Computed values

## InLa7 (space group Fm-3m, #225)
SevenNet-0 (machine-learned potential) results
volume per atom: 35.1 Å³/atom

## Hf2InGa (space group P4/mmm)
optB86b-vdW results
volume per atom: 19.6 Å³/atom

## Al2CuAuO4 (space group P-6m2, #187), at a pressure of 4 GPa
r2SCAN meta-GGA results
volume per atom: 10.3 Å³/atom

## GaAgV2 (space group P4/mmm, #123)
r²SCAN+SOC results
volume per atom: 14.4 Å³/atom

## Al5Ge (space group Cmmm, #65)
r2SCAN meta-GGA results
volume per atom: 16.3 Å³/atom

## HgYNS (space group R-3m, #166)
rVV10 results
volume per atom: 20.1 Å³/atom

## Zr3Au2Cd (space group P4/mmm)
OFR2 results
volume per atom: 19.6 Å³/atom

## LiYS2 (space group I41/amd), +1.6% biaxial strain in the (001) plane
mBEEF results
volume per atom: 20.9 Å³/atom

## ScFePt2 (space group C2/m)
DFT (PBEsol) results
volume per atom: 14.8 Å³/atom

## α-GeTe (space group R3m, #160), +0.5% strain applied along the [1-100] axis
r2SCAN meta-GGA results
volume per atom: 28.0 Å³/atom
experimental value: unstrained GeTe (Fm-3m): volume = 27.27 Å³/atom (diffraction)

## Rh2FeZr3 (space group P4/mmm, #123)
TM results
volume per atom: 17.0 Å³/atom

## CrZrWN3 (space group P3m1)
PET-OMat-S (machine-learned potential) results
volume per atom: 10.4 Å³/atom